Simulation summary

Crystal & Space group & Case & Theory & Remark & Cell volume per atom [A^3/atom] & measured \\
\hline
Ta$_2$V$_2$W$_3$ & No. 166 & - & DFT-LDA & - & 15 & - \\
MgHgSn$_2$As$_3$P & No. 1 & - & PET-OMAD-S+D3(BJ) (machine-learned potential) & - & 26 & - \\
ordered Mg$_{0.5}$Zn$_{0.5}$Se & No. 115 & - & DFT-LDA & - & 23 & - \\
Sn3C5 & P-43m & - & DFT (PBEsol) & - & 13 & - \\
B$_2$NP & No. 31 & - & PET-OMat-S (machine-learned potential) & - & 9 & - \\
SrTa$_2$S$_5$O & No. 8 & - & HSE06 hybrid DFT & - & 22 & - \\
V4InGa & C2/m & - & HSE12s+SOC & - & 15 & - \\
Ca$_2$PF & No. 59 & +1% equibiaxial strain in (001) & r2SCANh & - & 21 & - \\
GaBAs2 & R3m & +0.5% biaxial strain in the (10-10) plane & r2SCAN meta-GGA & - & 18 & - \\
Sc$_3$S$_2$ & No. 166 & under uniaxial strain of +2.4% in the [0001] direction & DFT-LDA & - & 19 & - \\
zinc germanium nitride & No. 166 & - & r2SCAN meta-GGA & - & 9 & ZnGeN2 (Pna21): volume 11.40 Å³/atom (diffraction) \\
Pd2Ag3 & C2/m & - & MACE-MPA-0 (machine-learned potential) & - & 17 & - \\
SrMg$_2$P$_2$O$_8$ & No. 148 & - & DFT (PBEsol) & - & 11 & - \\
Sr$_2$In$_2$O$_5$ & No. 123 & - & HSE06 hybrid DFT & - & 15 & Sr2In2O5 (Ima2): volume 15.46 Å³/atom (diffraction) \\
ZnGaAlO4 & I-4 & - & SevenNet-0 (machine-learned potential) & - & 13 & - \\
Ca$_2$RhCuGa & No. 44 & under an applied pressure of 1.5 GPa & HSE06 hybrid DFT & - & 21 & - \\
NaLiAgP & No. 216 & - & DFT-LDA & - & 15 & - \\
melonite (nickel ditelluride) & - & - & DFT (PBEsol) & - & 22 & volume 22.94 Å³/atom (diffraction) \\
Mg$_3$ZnSn$_2$O$_8$ & No. 164 & - & PET-OMat-S+D3(BJ) (machine-learned potential) & - & 12 & - \\
LiNaGa$_2$S$_4$ & No. 82 & - & TM & - & 21 & - \\
LiRuCl$_6$ & No. 148 & - & HSE06 hybrid DFT & not the ground state & 24 & - \\
SrZnSi & No. 194 & - & r2SCAN+D4 & - & 24 & - \\
NbBSe & No. 166 & under uniaxial strain of -0.75% in the [1-100] direction & r2SCAN+rVV10 & - & 15 & - \\
CsRbTlInTe$_2$ & No. 6 & - & r2SCAN meta-GGA & - & 44 & - \\